DFT results

With vdW-DF2, we obtain for orthorhombic Zn₃Mg₂S₂Se₃ in Imm2, no. 44 an electron band mass of 0.16 m_e.
Calculations on K2Se5 in C2/m with r2SCAN yield a mean distance between the Se site and its first-shell neighbors of 2.773 Å.
With r2SCAN, we obtain for Mn4P3 in C2/m (at 6 GPa) a unit cell dimension a of 12.72 Å, a unit-cell edge length b of 3.166 Å, a c of 8.574 Å, a ρ_calc of 6.113 g cm⁻³, an average distance from each atom to its closest neighbor of 2.260 Å and a shortest Mn–neighbor distance in the first coordination shell of 2.215 Å.
When SrZrO3 (Pnma) is measured, the volume is 13.79 Å³/atom (diffraction). Calculations on rhombohedral strontium zirconate in R3̄, no. 148 with PBEsol yield a V/N of 14.7 Å³/atom.
With r2SCAN, we obtain for orthorhombic silver gallium oxide in Pna2₁, no. 33 ((100) in-plane biaxial strain of -1%) a strong optical absorption onset E_onset at 10 μm⁻¹ of 3.313 eV, a R(589 nm) of 12.98 %, a refractive index at 589 nm of 2.090, an optical constant k at λ = 589 nm of 0.243, a refractive index at 193 nm of 1.975 and an optical constant k at λ = 193 nm of 0.688.
Calculations on GaIn4As2Sb3 in I-4m2 (+1% uniaxial strain along [100]) with MACE-MPA-0 (machine-learned potential) yield a V/N of 32.3 Å³/atom.
As measured, C18H10Cl2O2S2 (P-1) at ambient pressure has an optical gap of 2.08 eV (295 K, optical spectroscopy). Calculations on C18H10Cl2O2S2 in P-1 (at 8 GPa) with HSE06+D3 yield a calculated VBM–CBM gap of 1.72 eV.
In the lab, Al (Fm-3m) shows a longitudinal speed of sound of 6.35 km/s (ultrasonic). In the lab, Al (phase not stated) shows a Poisson's ratio of 0.34 (polycrystal, 73 K, annealed), a transverse speed of sound of 3040 m/s (polycrystal, 293 K, isotropic, unbounded solid) and a Debye temperature of 428 K (low temperature limit). With MACE-MPA-0 (machine-learned potential), we obtain for hcp Al in P63/mmc a single-crystal elastic constant C44 of 10.77 GPa, a Poisson's ratio from the Hill-averaged bulk and shear moduli of 0.387, a longitudinal wave velocity of the polycrystalline aggregate of 6.114 km/s, a S-wave velocity of the polycrystalline material of 2.629 km/s and an elastic-constant Debye temperature TD of 347.7 K.